GGA-PBEsol gives GaN (gallium mononitride) (P-6m2, #187) a formation energy of 0.30 eV/atom. Experimentally, GaN (P63mc) has a formation enthalpy of -100 kJ/mol.